Simulation summary

Within DFT-PBEsol, tetragonal strontium zirconate [I4/mcm] is found to have a cell volume per atom of 13.7 Å³ per atom. Experimentally, SrZrO3 (Pnma) has a volume of 13.79 Å³/atom (diffraction).
Within DFT-PBEsol, Cd3Pb2S3Se2 [R3m] is found to have a cell volume per atom of 29.7 Å³ per atom.
Within HSE06+D3, C22H24S2 [P-1] is found to have a cell volume per atom of 9.4 Å³ per atom. When it is measured, the volume is 9.79 Å³/atom (300 K, diffraction).
Ga4In3SbAs6 [Cm] (-1% biaxial strain in the (001) plane) was studied in PET-OMat-S (machine-learned potential), where its cell volume per atom equals 26.7 Å³ per atom.
Ta4WCrZr2C8 [P-1] (+3% biaxial strain in the (001) plane) was studied in DFT-r2SCAN, where its cell volume per atom equals 11.8 Å³ per atom.
Within r²SCAN+D3(BJ), GaTlSSe [P3m1] is found to have a cell volume per atom of 25.7 Å³ per atom.
Gd3Te2F4 [I4/mmm] was studied in DFT-r2SCAN, where its cell volume per atom equals 19.6 Å³ per atom.
Within MACE-MPA-0 (machine-learned potential), Ba2Al2O5 [P4/mmm] (at 20 GPa) is found to have a cell volume per atom of 12.2 Å³ per atom.
Within DFT-r2SCAN, Ir4Ti3HfCa2 [C222] is found to have a cell volume per atom of 20.0 Å³ per atom.
Within MACE-MPA-0 (machine-learned potential), Ge4SiC5 [Cm] (+1% uniaxial strain along [010]) is found to have a cell volume per atom of 12.1 Å³ per atom.
A15 GaMo3 [Pm-3n] was studied in DFT-r2SCAN, where its cell volume per atom equals 15.1 Å³ per atom. As measured, it has a volume of 15.05 Å³/atom (45 K, diffraction).
Bi2S3 (bismuth sulfide) [Pccn] (+2.4% biaxial strain in the (001) plane) was studied in MACE-MPA-0 (machine-learned potential), where its cell volume per atom equals 30.9 Å³ per atom. When unstrained Bi2S3 (Pnma) is measured, the volume is 25.11 Å³/atom (diffraction).
Bi2In8Ag [C2/m] was studied in DFT-PBEsol, where its cell volume per atom equals 25.9 Å³ per atom.
Within PBEsol+U, delafossite PdCoO2 [R-3m] (+1% uniaxial strain along [0001]) is found to have a cell volume per atom of 10.1 Å³ per atom.
Within Stillinger-Weber (force field), ZnCd3Se3Te [Pmm2] is found to have a cell volume per atom of 27.8 Å³ per atom.
Hf2ZrBaO7 [C2] was studied in DFT-HSE06, where its cell volume per atom equals 13.2 Å³ per atom.
Within DFT-PBEsol, GaPbAg2La4 [R-3m] is found to have a cell volume per atom of 27.4 Å³ per atom.
Within DFT-HSE06, InNi2Gd2 [P4/mbm] is found to have a cell volume per atom of 20.4 Å³ per atom.
Within r²SCAN+D4, demicheleite-(Cl) (bismuth sulfochloride) is found to have a cell volume per atom of 26.0 Å³ per atom. In experiments on it, the volume is 25.33 Å³/atom (diffraction).
Sn2CuAu7Ag [Cm] was studied in DFT-r2SCAN, where its cell volume per atom equals 18.7 Å³ per atom.
Within DFT-HSE06, Zr2AuIn3 [R-3m] is found to have a cell volume per atom of 21.1 Å³ per atom.
Within DFT-r2SCAN, Bi3O4At [P4/mmm] is found to have a cell volume per atom of 19.8 Å³ per atom.
ZrFeMnGe2 [I-4m2] (+1% biaxial strain in the (110) plane) was studied in DFT-PBEsol, where its cell volume per atom equals 15.0 Å³ per atom.
HfBa2OS3 [Immm] (-1% biaxial strain in the (001) plane) was studied in DFT-r2SCAN, where its cell volume per atom equals 23.8 Å³ per atom.